a hybrid's calculation of manganese's light (HSE06 ΔSCF on r2SCAN+U's structure, scaled to measurement) predicts that BaCa$_2$MgSi$_2$O$_8$ (space group #147) has a Mn²⁺ emission energy of 1.892 eV.
r²SCAN predicts that MnRu$_4$Ga$_3$ (space group #139) has a maximum atomic magnetic moment μ$_{max}$ of 3.11 Bohr magnetons, a magnetization of 0.00 T, a modulus of the electron spin polarization P(E$_F$) of 0.00 % and a FM stabilisation energy against the most favourable competing order of -8 meV per magnetic atom.
r2SCAN+rVV10 gives a Co$_2$PdTa$_4$Se$_{12}$(40$\bar{1}$) slab (space group #12) (non-spin-polarized) a work function φ of 5.3 eV.
HSE predicts that Ra8Ga8O19 (space group C2/m) has a calculated min. direct gap of 2.65 eV, a calculated band gap in the presence of spin-orbit coupling of 2.38 eV, a mass per unit volume of 7.61 g/cm³ and an energy above the convex hull of competing phases of 169 meV/atom.
r2SCAN+rVV10 predicts that hexagonal InGaO$_3$ has a mass per unit volume of 6.74 g/cm³, an energy above the convex hull of competing phases of -5 meV/atom and a cohesive energy of 4.85 eV atom⁻¹.
r²SCAN predicts that Ge$_2$BAs (space group #122) has a calculated E$_{gap}$ of 0.3 eV.
r2SCAN+rVV10 predicts that Sc5Sb3 (space group Pnma) (remark: the magnetic order is undecided) has a maximum atomic magnetic moment μ$_{max}$ of 0.20 Bohr magnetons, a magnetization of 0.00 T, a modulus of the electron spin polarization P(E$_F$) of 0.00 % and a FM stabilisation energy against the most favourable competing order of -2 meV per magnetic atom.
r²SCAN predicts that an interstitial sulfur atom (S$_{i}$) in YAl$_3$N$_4$ (space group #8) (remark: with the framework broken) has a binding energy of an extra sulfur atom to the host lattice of -1.06 eV.
r²SCAN predicts that a Tl$_{24}$SrHg$_7$Br$_{40}$(101) slab (space group #119) has a surface energy γ of 0.1 J/m2.
r2SCAN+rVV10 predicts that Ge$_2$Te$_3$ (space group #148) has a volume per atom of 34 Å^3/atom.
r²SCAN predicts that an In$_2$TeS$_4$(100) slab (space group #87) has an IP of 6.3 eV.
r2SCAN+rVV10 predicts that Mg8Al (space group I4/mmm) has a mass per unit volume of 1.88 g/cm³, an energy above the convex hull of competing phases of 21 meV/atom, a cohesive energy of 2.01 eV atom⁻¹ and a D(E$_F$) of 0.36 per eV per atom.
r2SCAN+rVV10 gives Hg3VO2F6 (space group R-3m) a mass per unit volume of 7.87 g/cm³, an energy above the convex hull of competing phases of 1 meV/atom and a cohesive energy of 3.47 eV atom⁻¹.
r²SCAN predicts that Ho$_4$Mg$_3$Ni$_2$ (space group #10) has an enthalpy of formation of -0.3 eV atom⁻¹.
r2SCAN+rVV10 predicts that the (101) surface of Ca2CdZn2Se5 (space group I-4m2) has a surface energy γ of 0.6 J/m2.
HSE gives MnGe$_2$O$_6$ (space group #136) an enthalpy of formation of -1.7 eV atom⁻¹.